Calculated properties

| Formula | Symmetry | Case | Method | Remark | Result | experimental value |
|---|---|---|---|---|---|---|
| Al3PAs2 | I-4m2 | neutral As vacancy, 54-atom cell, from the pure elements | PET-OMat-S (machine-learned potential) | - | formation energy 3.67 eV | - |
| MoSiC2 | P3m1 | neutral silicon vacancy (V_Si) (site 2 of 2), 32-atom cell | r²SCAN | - | density of states within about 0.4 eV of the Fermi level 0.421 states/eV per atom | - |
| orthorhombic NaTaO3 | Pnma | - | GGA-PBEsol | - | lattice constant a 5.532 Å; lattice constant b 7.787 Å; lattice constant c 5.471 Å; density 7.100 g/cm³; mean distance to the nearest neighbour 2.066 Å; shortest distance between two atoms 1.982 Å | a = 3.88 Å (perovskite, slightly distorted cubic, 298 K, pseudocubic cell, on the paper's own axes), density 7.127 g/cm³ (single crystal) |
| rutile TiO2 | P42/mnm | (100) surface, 4.6 Å film | HSE | - | ionization energy 9.03 eV | TiO2 (P42/mnm): ionisation energy 8 eV ((110) face) |
| ordered Mg0.25Cd0.5Zn0.25Te0.25Se0.75 | P1 | - | MACE-MPA-0 (machine-learned potential) | - | bulk modulus 42 GPa | - |
| Pb4SnSe4Te | R3m | (11-20) surface, 4.3 Å film | HSE | - | calculated smallest direct gap 1.866 eV | bulk Pb4SnSe4Te (alloy, Fm-3m): band gap 0.14 eV (300 K, handbook value) |
| ZnHfO3 | R3c | - | GGA-PBE | - | formation energy -2.65 eV/atom | - |
| TiTaCN | R3m | neutral titanium vacancy (V_Ti), 28-atom cell | r²SCAN | - | density of states within about 0.4 eV of the Fermi level 0.245 states/eV per atom | - |
| ordered Zr0.5Ti0.5C | Pmmn | (010) surface, 4.6 Å film | GGA-PBEsol | doubtful: it includes the strain energy of another functional's geometry | surface energy 1.85 J/m2 | - |
| PtPdSi | I-4m2 | (100) surface, 8.0 Å film | GGA-PBEsol | - | mean distance to the nearest neighbour 2.410 Å; distance between the film's outermost nuclei 6.043 Å; shortest distance between two atoms 2.392 Å | - |
| Ge3N4 | I-43d | substitutional bismuth on the germanium site (Bi_Ge), 1 in 12 | SCAN | doubtful | net spin moment of the cell 0.926 μB | - |
| ordered CsMgBr1.5I1.5 | P-6m2 | substitutional silver on the magnesium site (Ag_Mg), 1 in 6 | GGA-PBEsol | - | lattice constant a 7.887 Å; lattice constant c 6.754 Å; mean distance from the doped site to its 6 nearest neighbours 2.838 Å; change in volume per atom -0.889 % | - |